Computed values

Formula  Space group  System  Theory  Result  experimental value
MgBeZn4S6  Cm  -2% uniaxial strain along [100]  evGW0@r2SCAN  computed smallest direct gap 4.389 eV  -
monoclinic Cs2H2Te  C2/c, No. 15  (010) plane strained biaxially by +2%, remaining dimensions unchanged  DD-r2SCANH  computed smallest direct gap 4.803 eV  -
monoclinic Sr3Ga2As4  C2/c, No. 15  biaxial ε∥ = -0.8%, (100) plane  HSE06 hybrid DFT  computed smallest direct gap 1.486 eV; energy relative to the unstrained cell 1.267 meV/atom; mean in-plane stress, positive in tension -0.823 GPa  -
Pb7S5Se2  C2/m  -  HSE06 hybrid DFT  computed smallest direct gap 0.842 eV  -
monoclinic C10H24P2O4  C2/m, No. 12  -  HSE06+D3(BJ)  computed smallest direct gap 5.114 eV; hole mass (harmonic mean over directions) 2.601 m_e  -
rhombohedral CS14  R-3m, No. 166  biaxial ε∥ = +3%, (0001) plane  M06-2X  computed smallest direct gap 6.089 eV  -
hexagonal CsHgNO3Cl2  P6_3/mmc, No. 194  biaxial ε∥ = +1%, (10-10) plane  HSE12s  computed smallest direct gap 5.284 eV  unstrained CsHgNO3Cl2 (P63/mmc): band gap 3.1 eV
CaC2  I4/mmm  at 8 GPa  WC  computed smallest direct gap 1.876 eV  -
tetragonal Cd2HgS2Te  I-4m2, No. 119  -  r2SCAN meta-GGA  computed smallest direct gap 0.558 eV  -
B1 potassium bromide  -  uniaxial strain ε = -3% along [111]  HSE06 hybrid DFT  computed smallest direct gap 5.498 eV  unstrained KBr (rock salt, Fm-3m): band gap 7.4 eV (mostly low-temperature values)
monoclinic CdSbS2Cl  C2/m, No. 12  -  HSE06 hybrid DFT  computed smallest direct gap 2.355 eV; shear modulus (Hill average) 16.89 GPa; Young's modulus (Hill average) 41.77 GPa; Poisson's ratio (Hill average) 0.237; longitudinal speed of sound in a polycrystal 3.301 km/s; transverse speed of sound in a polycrystal 1.939 km/s  -
ZrHfSnS6  P3m1  on the lattice of ZrHfSnSe6  HSE06 hybrid DFT  computed smallest direct gap 2.595 eV  -